crystal	symmetry	case	theory	remark	result	experimental value
SbVN2Cl2	-	sheet	LDA	-	electronic DOS in a window of about ±0.2 eV centered on the Fermi energy 0.371 states/eV per atom	-
trigonal AuPdSn2	P-3m1	-	r2SCAN+SOC	-	atomic volume 21.2 Å³ per atom	-
tetragonal ordered Cd0.5Hg0.5Se	P-4m2	pressure: 4 GPa	B3LYP	-	theoretical energy gap 1.15 eV	-
orthorhombic SrPbZr2O6	Pmm2	-	PBEsol	-	theoretical energy gap 3.43 eV	-
K3S2O	P3	+1.6% biaxial strain in the (0001) plane	PBE0@PBE	-	theoretical lowest direct band-gap energy E_dir 3.612 eV	-
CrHfCN	Cm	-	PBEsol	-	highest spin moment of any atom 2.024 Bohr magnetons	-
gray antimony (Sb)	-	-	PBE	-	calculated density 6.354 g/cc; mean nearest-neighbour distance 2.953 Å; cell length a 4.380 Å; cell length c 11.49 Å; avg. NN distance at the Sb site (3 neighbors) 2.953 Å	density = 6.68 g/cm³ (alpha (grey), rhombohedral, 298 K), a = 4.308, c = 11.274 Å
ilmenite-type MnGeO3	R-3	-	HSE03	-	theoretical lowest direct band-gap energy E_dir 3.365 eV; highest spin moment of any atom 4.553 Bohr magnetons	ordered moment = 4.6 μB (for Mn, 4.2 K, time-of-flight neutron powder diffraction)
rhombohedral ErNbC2	R-3m	-	PBEsol	-	density of states at the Fermi level 1.753 states/eV per atom; Fermi velocity averaged over the Fermi surface 0.957 10⁵ m/s; spin polarization near the Fermi level -89.54 %; highest spin moment of any atom 2.734 Bohr magnetons	-
Ge5SiN8	I-4	-	LAK	-	theoretical lowest direct band-gap energy E_dir 2.970 eV	-
hawleyite (CdS)	-	under biaxial strain of -2% in the (001) plane	PBEsol	-	energy relative to the unstrained structure 3.335 meV per atom; ⟨σ∥⟩ (tension positive) -1.027 GPa	-
BN	F-43m	at 3 GPa	GW (G₀W₀@PBE)	-	theoretical energy gap 6.06 eV	BN (cubic, F-43m) at ambient pressure: band gap = 6.4 eV
monoclinic BiVS4	P2/m	at the lattice parameters of BiVSe4	PBE+D3(BJ)	-	electronic DOS in a window of about ±0.2 eV centered on the Fermi energy 0.438 states/eV per atom; spin polarization near the Fermi level 52.17 %; highest spin moment of any atom 0.365 Bohr magnetons	-
rhombohedral ordered In0.25Ga0.5Al0.25Sb	R3m	-	PBE0+D3(BJ)	-	theoretical energy gap 0.95 eV	-
C49 HfSi2	Cmcm	-	r2SCAN	-	electronic DOS in a window of about ±0.2 eV centered on the Fermi energy 0.200 states/eV per atom	-
orthorhombic SnS2	Imma	-	MACE-MPA-0 (machine-learned potential)	doubtful: it includes the strain energy of another functional's geometry	formation energy from the elements -0.18 eV/atom	SnS2 (P-3m1): formation enthalpy = -153.6 kJ/mol (298 K)